First-principles data

Crystal; Symmetry; System; experiment; Method; Remark; Computed band gap [eV]
NbAs; I41md; +2.4% biaxial strain in the (100) plane; unstrained NbAs (I41md): band gap 0 eV (metallic, no gap); HISS+SOC; -; 0.00
BaHfSe3; P-1; -; -; DFT-HSE06; -; 0.91
Ga3Al3P2Sb4; P3m1; on the lattice of Ga3Al3P2As4; -; DFT-HSE06; doubtful; 0.31
ZrAuGa; F-43m; +0.75% uniaxial strain along [001]; -; DFT-HSE06; -; 0.90
MgSnBr6; R-3; -; -; DFT-PBEsol; -; 1.16
Al4BAs3Sb2; Cm; on the lattice of Ga4BAs3Sb2; -; HSEsol+SOC; -; 1.11
Sn2PtS4Se2; C2/m; +1% biaxial strain in the (100) plane, other dimensions held; -; r²SCAN+D3(BJ); -; 0.76
Cu2STe; P-4m2; +1.6% biaxial strain in the (100) plane; -; DFT-HSE06; -; 0.00
Pb3Zn3Te5Se; Cm; -; -; DFT-HSE06; -; 0.88
Sr4AsBiO; I4mm; on the lattice of Sr4SbBiO; -; HSEsol; -; 1.51
CaPd2Sn; R-3m; +3% uniaxial strain along [1-100]; -; DFT-HSE06; -; 0.00
Ti5TaAl2C4; P-3m1; -; -; r²SCAN+rVV10; -; 0.00
ordered Ba0.5Ca0.5HOAt; Cm; -; -; r²SCAN+rVV10; -; 3.16
ZrTiC; Pmmn; -; -; DFT-r2SCAN; -; 0.00
AgAlO2; P3m1; -; AgAlO2 (orthorhombic β, Pna21): band gap 2.95 eV; DFT-HSE06; -; 2.73
EuIr2Ge2; I4/mmm; on the lattice of CaIr2Ge2; -; DFT-r2SCAN; -; 0.00
spinel Sc2MgSe4; -; -; optical gap 2.3 eV (a weak edge, below a stronger one near 2.8 eV, at 295 K, from a Tauc plot of absorption, on a powder); DSH; -; 2.56
GaAl2As2Sb; Imm2; -; -; DFT-HSE06; -; 1.67
Rb2CaCl2I2; I4/mmm; at 4.5 GPa; -; LMBJ; -; 5.00
NbOsP; F-43m; -; -; GAM; doubtful: the gap is so narrow that the bands may be crossed or inverted; 0.02
ordered BeGeP1.5Sb0.5; C2; on the lattice of Be2Ge2P3As; -; DFT-HSE06; -; 0.90
cubic antiperovskite Sr3GeO; -; -; -; r²SCAN+D3(BJ); doubtful: the gap is so narrow that the bands may be crossed or inverted; 0.11
InGa3Al2As6; Cm; -; -; DFT-PBEsol; -; 0.48
Ba3HfZr2O9; P-3m1; +2.25% shear strain between [0001] and [11-20]; -; optB88-vdW; -; 3.31